First-principles data

According to DFT (r2SCAN), Ca6MgAg2 (Immm) has a density of 2.69 g/cm³, an energy above competing phases of 10 meV/atom, a cohesive energy of 2.39 eV/atom and a states at Fermi level of 0.89 per eV per atom.

At the r2SCAN+rVV10 level, Y₄SiS₃ (I4/mmm, no. 139) shows an elongation of the equilibrium shape of 1.06, a flatness of the equilibrium shape of 1, a mean surface energy of the equilibrium shape of 0.92 J/m², a formation energy of a 5 nm particle of -1.842 eV per atom, a sphericity of the equilibrium shape of 0.82 and a share of the equilibrium shape on {001} of 30 %.

At the r2SCANh level, double perovskite Ba2MgWO6 (Fm-3m) shows a volume of 13.3 Å³ per atom. Experimentally, Ba2MgWO6 (Fm-3m) has a volume of 13.35 Å³/atom (diffraction).

According to DFT (r2SCAN), UNiIr₂ (P4/mmm, no. 123) has a formation energy of -0.54 eV per atom.

According to r2SCAN+rVV10, Al(SO₄)F (P1̄, no. 2) has a volume of 10.6 Å³ per atom.

At the DFT (r2SCAN) level, the (111) dihafnium nitride surface (P4₂/mnm, no. 136) (remark: on (111), O next to Hf, H to N) shows an energy of H2O's fragments side by side in r2SCAN of -2.33 eV.

According to DFT (r2SCAN), ZrAuGa₂ (P4/mmm, no. 123) has a bulk modulus of 126 GPa.

According to HSEsol, Tl₂₄Zn₇SnCl₄₀ (I4̄m2, no. 119) has a computed band gap with spin-orbit coupling of 3.04 eV, a density of 5.74 g/cm³ and an energy above competing phases of 15 meV/atom.

According to r2SCAN+rVV10, cubic BAs (F-43m) has a density of 5.23 g/cm³, an energy above competing phases of 7 meV/atom and a cohesive energy of 4.80 eV/atom. Measurements on it find a density of 5.22 g/cm³ (zincblende, 300 K).

According to DFT (r2SCAN), the (011̄5) RhPt surface (R3̄m, no. 166) has a surface energy of 2.22 J/m².

According to r2SCAN, against HSE06's band edges, interstitial P in Si2ON2 (Cmc21) has a defect's donor level, below the conduction-band bottom of 4.11 eV, a defect's acceptor level, above the valence-band top of 3.46 eV and a defect's deepest level, from the nearer band edge of 3.14 eV.

At the DFT (r2SCAN) level, CePd2As2 (I4/mmm) (remark: the magnetic order is undecided) shows a net magnetic moment of 0.20 μB per atom. As measured, it has a saturation moment per atom of 0.4 μB (tetragonal ThCr2Si2-type, single crystal, in a saturating field, 2 K, isothermal magnetisation).

At the r2SCAN+rVV10 level, the (101) L10 PtZn surface shows a surface energy of 1.80 J/m².

At the DFT (r2SCAN) level, the (101̄0) PdCu₆ surface (R3̄m, no. 166) shows a work function of 4.67 eV.

According to DFT-PBEsol, LaSnO (P4/nmm, no. 129) has a density of 6.69 g/cm³, an energy above competing phases of -28 meV/atom and a states at Fermi level of 0.22 per eV per atom.

At the DFT (r2SCAN) level, LiTbCu₂P₂ (P3̄m1, no. 164) shows a volume of 15.0 Å³ per atom.